With rev-vdW-DF2, we obtain for monoclinic AlBNAs (Cm, No. 8) a density of states within about 0.2 eV of the Fermi level of 0.148 states/eV per atom.

Calculations on cubic PtSi (platinum silicide) (P2_13, No. 198) (on the lattice of CoSi) with DFT-PBEsol (remark: doubtful) yield a density of states within about 0.2 eV of the Fermi level of 0.231 states/eV per atom.

With DFT-PBEsol, we obtain for orthorhombic NbW (Cmmm, No. 65) (-1.5% uniaxial strain along [010]) a density of states within about 0.2 eV of the Fermi level of 0.601 states/eV per atom, a mean Fermi velocity of 7.755 10⁵ m/s, an energy relative to the unstrained cell of 2.658 meV/atom and a uniaxial stress, positive in tension of -3.299 GPa.

Calculations on rhombohedral TaRu (R-3m, No. 166) with DFT-r2SCAN yield a density of states within about 0.2 eV of the Fermi level of 0.972 states/eV per atom and a mean Fermi velocity of 5.022 10⁵ m/s.

Calculations on hexagonal ScIn2P2As (P-6m2, No. 187) (at 1.5 GPa) with DFT-PBE yield a density of states within about 0.2 eV of the Fermi level of 0.146 states/eV per atom.

Calculations on AuNiO2 (P63/mmc) with RPBE yield a density of states within about 0.2 eV of the Fermi level of 0.468 states/eV per atom, a spin polarisation near the Fermi level of 88.77 % and a largest spin moment on one atom of 0.892 μB.

With DFT-PBEsol, we obtain for CuAlTe2 (R-3m) a density of states within about 0.2 eV of the Fermi level of 0.474 states/eV per atom and a mean Fermi velocity of 5.634 10⁵ m/s.

With optB88-vdW, we obtain for tetragonal HfCoGa5 (P4/mmm, No. 123) a density of states within about 0.2 eV of the Fermi level of 0.386 states/eV per atom.

Calculations on InAlTe3 (Cm) with optB88-vdW yield a density of states within about 0.2 eV of the Fermi level of 0.289 states/eV per atom.

Calculations on monoclinic TaMoCo3Ni3 (Pm, No. 6) (-2.25% biaxial strain in the (001) plane) with DFT-r2SCAN (remark: doubtful) yield a density of states within about 0.2 eV of the Fermi level of 0.627 states/eV per atom.

Calculations on hexagonal HfMoN2 (P-6m2, No. 187) with LDA (VWN) yield a density of states within about 0.2 eV of the Fermi level of 0.278 states/eV per atom and a mean Fermi velocity of 2.397 10⁵ m/s.

Calculations on tetragonal Pt2GeSi (P4/mmm, No. 123) with AM05 yield a density of states within about 0.2 eV of the Fermi level of 0.483 states/eV per atom and a mean Fermi velocity of 6.356 10⁵ m/s.

With PBEsol+SOC, we obtain for rocksalt yttrium monosulfide a density of states within about 0.2 eV of the Fermi level of 0.454 states/eV per atom and a mean Fermi velocity of 8.806 10⁵ m/s.

With DFT-PBE, we obtain for orthorhombic SrMn2O3 (Cmmm, No. 65) a density of states within about 0.2 eV of the Fermi level of 0.385 states/eV per atom, a spin polarisation near the Fermi level of -27.67 % and a largest spin moment on one atom of 3.467 μB.

Measurements on FePt (P4/mmm) find an ordered moment of 2.8 μB (for Fe, by neutron diffraction, on a bulk sample). Calculations on fct iron platinum (-1% biaxial strain in the (001) plane) with DFT-r2SCAN yield a density of states within about 0.2 eV of the Fermi level of 0.591 states/eV per atom, a mean Fermi velocity of 5.668 10⁵ m/s, a spin polarisation near the Fermi level of -52.82 %, a largest spin moment on one atom of 3.218 μB, an energy relative to the unstrained cell of 2.415 meV/atom and a mean in-plane stress, positive in tension of -2.867 GPa.

Calculations on orthorhombic Fe2PtNi (Pmmm, No. 47) (+2% biaxial strain in the (001) plane) with DFT (LDA) yield a density of states within about 0.2 eV of the Fermi level of 0.734 states/eV per atom, a mean Fermi velocity of 3.602 10⁵ m/s, a spin polarisation near the Fermi level of -35.41 % and a largest spin moment on one atom of 2.638 μB.

With revPBE, we obtain for hexagonal ZrTaN2 (P-6m2, No. 187) a density of states within about 0.2 eV of the Fermi level of 0.465 states/eV per atom and a mean Fermi velocity of 6.075 10⁵ m/s.

With DFT-PBE, we obtain for an isolated sheet of TaWSe4 a density of states within about 0.2 eV of the Fermi level of 0.532 states/eV per atom.

With PBE+SOC, we obtain for L12 PdAu3 (remark: doubtful) a density of states within about 0.2 eV of the Fermi level of 0.336 states/eV per atom.

With PW91, we obtain for Nb4MoN5 (R-3m) (at 5 GPa) (remark: doubtful) a density of states within about 0.2 eV of the Fermi level of 0.486 states/eV per atom.

With DFT-r2SCAN, we obtain for WRuIrCo (Pmmm) a density of states within about 0.2 eV of the Fermi level of 0.482 states/eV per atom and a mean Fermi velocity of 4.991 10⁵ m/s.

Calculations on trigonal In4NSb3 (P3m1, No. 156) with PBE+D3(BJ) yield a density of states within about 0.2 eV of the Fermi level of 0.223 states/eV per atom.

With DFT-r2SCAN, we obtain for monoclinic WNbCN (Pm, No. 6) a density of states within about 0.2 eV of the Fermi level of 0.474 states/eV per atom.

With PBE+SOC, we obtain for bcc platinum a density of states within about 0.2 eV of the Fermi level of 0.979 states/eV per atom.

Calculations on shandite-type Rh3Pb2Se2 with DFT-PBE yield a density of states within about 0.2 eV of the Fermi level of 0.481 states/eV per atom.

With DFT (LDA), we obtain for monoclinic Co5Pt3Ni2 (P2/m, No. 10) (remark: doubtful) a density of states within about 0.2 eV of the Fermi level of 1.235 states/eV per atom and a spin polarisation near the Fermi level of -57.96 %.

With LAK, we obtain for cubic TiRu (Pm-3m, No. 221) (on the lattice of HfRu) a density of states within about 0.2 eV of the Fermi level of 0.204 states/eV per atom and a mean Fermi velocity of 5.880 10⁵ m/s.

With BLYP, we obtain for orthorhombic Fe2PtCo (Pmmm, No. 47) a density of states within about 0.2 eV of the Fermi level of 1.013 states/eV per atom, a mean Fermi velocity of 3.059 10⁵ m/s, a spin polarisation near the Fermi level of -61.05 % and a largest spin moment on one atom of 2.673 μB.

With DFT-PBEsol, we obtain for trigonal CoRu2Ni (P3m1, No. 156) a density of states within about 0.2 eV of the Fermi level of 1.207 states/eV per atom, a mean Fermi velocity of 3.054 10⁵ m/s, a spin polarisation near the Fermi level of -19.40 % and a largest spin moment on one atom of 1.415 μB.

With DFT (LDA), we obtain for cubic OsNi2Si (Fm-3m, No. 225) a density of states within about 0.2 eV of the Fermi level of 1.058 states/eV per atom and a mean Fermi velocity of 2.059 10⁵ m/s.

Calculations on rhombohedral Ti5CN4 (R-3m, No. 166) with DFT-PBEsol yield a density of states within about 0.2 eV of the Fermi level of 0.390 states/eV per atom.

Calculations on tetragonal La2RuAlO6 (I4/m, No. 87) with DFT-PBEsol yield a density of states within about 0.2 eV of the Fermi level of 0.434 states/eV per atom, a spin polarisation near the Fermi level of -82.73 % and a largest spin moment on one atom of 0.703 μB.